Simulation summary

At the DFT (PBEsol) level, tetragonal Rb₂Hf₂O₅ (space group P4/mmm) shows a D_calc of 6.962 g/cm3, a nearest-neighbor distance averaged over all atoms of 2.211 Å, a cell length a of 4.021 Å, a unit-cell edge length c of 8.966 Å and an average distance from the Hf site to its 5 nearest neighbors of 2.037 Å.

Measurements on Ba2CoMoO6 (Fm-3m) at ambient pressure find an ordered moment of 2 μB (for Co, 4 K, neutron diffraction). According to vdW-DF2, Ba2CoMoO6 (space group Fm-3m) (at 5 GPa) has a density of states within about 0.2 eV of the Fermi energy of 0.478 states/eV per atom, a spin polarization ratio near the Fermi energy of -99.95 % and a maximum site-projected spin moment of 2.583 μ_B.

At the PBE0@PBE level, a freestanding sheet of Ge₂CO₂ (biaxial in-plane strain ε = +3%) shows a CBM depth below vacuum of 5.05 eV.

According to RPBE, cubic Cs₂FBr (space group Fm-3m) has a calculated electronic band gap of 5.22 eV.

At the DFT (PBEsol) level, orthorhombic Fe₂PtPd₃Ni₂ (space group Pmm2) (ε_biax = +1.6% in the (001) plane) shows a longest center-to-vertex distance in the Pd coordination polyhedron of 2.738 Å and a strain component in the direction normal to (001) of -1.909 %.

At the DFT (LDA) level, tetragonal NaScO₂ (space group I4₁/amd) (P = 3 GPa) shows a calculated electronic band gap of 3.42 eV.

According to vdW-DF-cx, tetragonal HgSb₃ (space group I4/mmm) has an average Fermi velocity of 10.17 10⁵ m/s.

When unstrained NiO (Fm-3m) is measured, the volume is 9.08 Å³/atom (diffraction). According to DFT (PBE), NiO (space group P42/mmc) (+2% uniaxial strain along [100]) has a volume per atom of 10.1 Å³/atom.

At the HSE06@PBE level, monoclinic In₂AlAs₃ (space group Cc) (ε_biax = +1% in the (010) plane) shows a calculated electronic band gap of 0.90 eV.

According to PW91, cubic MgAuSn (space group F-43m) (constrained to the MgCuSn lattice) has a calculated electronic band gap of 0.00 eV.

At the DFT (r2SCAN) level, monoclinic HfNb₂N₃ (space group P2/m) (P = 10 GPa) shows a density of states within about 0.4 eV of the Fermi energy of 0.377 states/eV per atom.

In the lab, ZrPtGe (Pnma) shows a volume of 16.91 Å³/atom (295 K, diffraction). At the DFT (PBEsol) level, cubic ZrPtGe (space group F-43m) shows a volume per atom of 19.2 Å³/atom.

At the PBE0@PBE level, InAlGa2O6 (space group R3) (+3% uniaxial strain along [1-100]) shows a calculated direct band gap of 4.669 eV.

According to DFT (PBEsol), Cr3Si-type Nb₃Pt (P = 6 GPa) has a lowest zone-center optical phonon frequency (negative if imaginary) of 72.50 cm⁻¹.

At the DFT (PBEsol) level, orthorhombic ScBa₂Au₃O₇ (space group Pmmm) (P = 8 GPa) shows a density of states within about 0.4 eV of the Fermi energy of 0.134 states/eV per atom.

At the DFT (PBEsol) level, WMo3 (space group Cmmm) (-4.5% uniaxial strain along [010]) shows a lowest zone-center optical phonon frequency (negative if imaginary) of 94.66 cm⁻¹.

At the PBE+U level, Li3Co3RuO8 (space group R-3m) shows a total magnetic moment per atom of 0.13 Bohr magnetons per atom.

At the DFT (PBE) level, trigonal Ga₂Al₃BP₆ (space group P3m1) shows a conduction-band effective mass of 0.20 m₀.

At the HSE06@PBE level, K2TaSbO6 (space group P4/mmm) shows a calculated direct band gap of 3.135 eV.

According to AM05, cubic In₄Sb₃P (space group P-43m) (uniaxial strain ε = +1.5% along [110]) has an energy relative to the unstrained structure of 1.317 meV per atom and a stress along the uniaxial loading direction (positive for tension) of 0.896 GPa.

In the lab, SrTiO3 (Pm-3m) shows a volume of 11.91 Å³/atom (diffraction). At the DFT (PBEsol) level, cubic SrTiO₃ (space group Pm-3m) shows a volume per atom of 11.9 Å³/atom.

At the DFT (PBE) level, trigonal Ta₆CN₂ (space group P312) (ε_biax = -0.8% in the (10-10) plane) shows a volume per atom of 13.5 Å³/atom.

At the DFT (PBE) level, monoclinic Ti₄Mo₄C₅ (space group Cm) (ε_biax = +2% in the (010) plane) shows a cell length a of 10.62 Å, a unit-cell edge length b of 6.019 Å, a unit-cell edge length c of 6.171 Å, a D_calc of 6.523 g/cm3, a nearest-neighbor distance averaged over all atoms of 2.103 Å and a shortest C–neighbor distance in the first coordination shell of 2.076 Å.

According to DFT (PBEsol), Mg2SnSiN4 (space group I-4) has a calculated direct band gap of 2.440 eV.

At the PBE+U level, trigonal Na₃B₂V₃O₁₂ (space group P31m) shows a maximum site-projected spin moment of 0.000 μ_B.

At the DFT (PBEsol) level, layered LiNiO₂ shows a volume per atom of 8.2 Å³/atom.

According to rev-vdW-DF2, trigonal HfSSe (space group P-3m1) (P = 2 GPa) (remark: doubtful: the gap is so narrow that the bands may be crossed or inverted) has a calculated electronic band gap of 0.08 eV.

Measurements on MgSO4 (Cmcm) find a volume of 11.03 Å³/atom (300 K, diffraction). At the DFT (r2SCAN) level, MgSO4 (space group Cmcm) shows a volume per atom of 11.4 Å³/atom.

According to DFT (PBEsol), a freestanding sheet of Nb₃S₄Se₂ has a density of states within about 0.2 eV of the Fermi energy of 0.779 states/eV per atom.

At the PET-OMAD-S (machine-learned potential) level, rhombohedral TaCu (space group R-3m) shows an E_form of 0.26 eV/atom.

When VC (Fm-3m) is measured, the volume is 9.14 Å³/atom (diffraction). At the DFT (PBEsol) level, WC-type VC shows a volume per atom of 9.1 Å³/atom.

At the EAM (force field) level, rhombohedral CoNi₂Cu₂ (space group R3m) (remark: without LO-TO splitting) shows a maximum zone-center phonon frequency (no LO-TO splitting) of 295 cm⁻¹.